Simulation summary

## WMoO5 (Amm2), +2.4% biaxial strain in the (001) plane
LDA results
density of states within about 0.2 eV of the Fermi energy: 0.374 states/eV per atom
strain energy: 26.05 meV/atom
mean in-plane stress σ_∥ (positive = tensile): 12.63 GPa

## Hg3Bi2 (Pn-3m, cubic)
PET-MAD-S 1.6 (machine-learned potential) results
remark: without LO-TO splitting
highest optical phonon frequency at Γ: 94 cm-1

## GaAlAs2 (C2, monoclinic)
GFN1-xTB (tight binding) results
total energy with respect to the C222-ordered phase: 4.709 meV/atom

## AlPS4 (I222, orthorhombic), +2.4% biaxial (001) strain at constant perpendicular cell length
rev-vdW-DF2 results
strain energy: 5.522 meV/atom
mean in-plane stress σ_∥ (positive = tensile): 1.574 GPa

## Mg5S4Se (R3m, rhombohedral)
r2SCAN results
computed bandgap: 3.3 eV

## Sn3Ge3N8 (Pm, monoclinic), -3% biaxial (001) strain at constant perpendicular cell length
PBEsol results
strain energy: 23.28 meV/atom
mean in-plane stress σ_∥ (positive = tensile): -9.156 GPa

## tridymite-type AlPO4 (P63mc, hexagonal), -2.4% (0001) biaxial strain
PBE+D4 results
CBM effective mass: 0.66 m0

## Na3H6NbO7 (R3, rhombohedral), at the lattice parameters of Na3H6VO7
PBE0 results
computed min. direct gap: 7.396 eV

## YInN2 (R-3m, rhombohedral)
PET-MAD-S 1.6 (machine-learned potential) results
incompressibility: 185 GPa

## IrAl2 (P4/mmm)
LDA results
density of states within about 0.2 eV of the Fermi energy: 0.317 states/eV per atom
average band velocity magnitude at E_F: 8.615 10⁵ m/s

## HfW2VO8 (P-4m2)
optB88-vdW results
magnetic moment per atom: 0.1 μB per atom

## InAlO3 (R3c, rhombohedral), at the lattice parameters of GaAlO3
HSE06 results
computed min. direct gap: 4.482 eV

## Zr4Hf3N7 (C2/m, monoclinic), +3% (001) biaxial strain
r2SCAN results
V/N: 12 Å3/atom

## Ga2Al3Sb5 (Imm2, orthorhombic)
PBEsol results
CBM effective mass: 0.05 m0

## SrHfNi2Sb2 (R3m), -1% uniaxial strain along [1-100]
PBEsol results
density of states within about 0.2 eV of the Fermi energy: 0.242 states/eV per atom
strain energy: 0.936 meV/atom
applied uniaxial stress (σ > 0 for tension): -1.195 GPa

## Sc6Se2Te7 (C2/m)
PET-OMat-S+D3(BJ) (machine-learned potential) results
V/N: 28 Å3/atom

## FePd (Pm-3m, cubic), under 4.5 GPa
PBEsol results
remark: not the ground state
density of states within about 0.2 eV of the Fermi energy: 1.407 states/eV per atom
average band velocity magnitude at E_F: 2.806 10⁵ m/s
spin polarization near E_F: -86.24 %
max. atomic spin moment m_s: 3.022 μB
measured: FePd (P4/mmm) at ambient pressure: ordered moment 2.9 μB (for Fe, neutron diffraction)

## HfGeO4 (P-4m2)
PBE results
remark: doubtful
hole conductivity effective mass (directional harmonic mean): 1.698 m0

## AlIn3AsSb3 (R3m, rhombohedral)
PBEsol results
incompressibility: 47 GPa

## TiInO3 (R3c, rhombohedral)
LDA results
remark: doubtful: it includes the strain energy of another functional's geometry
formation energy per atom: -2.5 eV/atom

## CuSiSb2 (P4/mmm, tetragonal)
PW91+SOC results
remark: doubtful
average band velocity magnitude at E_F: 9.462 10⁵ m/s

## trigonal Te (P3121, trigonal), +1.5% biaxial (10-10) strain at constant perpendicular cell length
PET-OMAD-S (machine-learned potential) results
remark: without LO-TO splitting
highest optical phonon frequency at Γ: 118 cm-1
measured: unstrained Te (P3221): highest zone-centre phonon 141 cm⁻¹ (Raman at room temperature)

## K2PtSi2 (P-3m1, trigonal)
HSE06 results
remark: doubtful: the step to a band edge, which was taken from another method's bands, may not hold here
computed min. direct gap: 0.281 eV

## NbMo2CN2 (P-6m2, hexagonal)
revPBE results
computed bandgap: 0.0 eV

## Hf3S4Se2, 2D form, -0.5% in-plane uniaxial strain perpendicular to the shortest lattice vector
PBE0@PBE results
computed bandgap: 2.4 eV

## Mo (P63/mmc)
PBEsol results
remark: doubtful
average band velocity magnitude at E_F: 5.216 10⁵ m/s

## InAlPAs (P3m1, trigonal), -0.8% (0001) biaxial strain
PBE results
strain component in the direction normal to (0001): 0.387 %

## CuGaBr4, 2D form, under an in-plane biaxial strain of +4%
PBEsol results
ionisation energy: 5.3 eV

## WO2, 2D form
PBEsol results
ionisation energy: 6.3 eV

## PbAs2S4 (Pnma, orthorhombic), uniaxial strain ε = -0.75% along [001]
HSE06@PBE results
computed min. direct gap: 1.553 eV

## MgTi2O4 (Fd-3m), +1% biaxial strain in the (001) plane
MACE-MPA-0 (machine-learned potential) results
strain energy: 1.375 meV/atom
mean in-plane stress σ_∥ (positive = tensile): 1.966 GPa

## WMo3S5Se3 (Pm), +1% uniaxial strain along [010]
PBE+rVV10L results
computed min. direct gap: 1.266 eV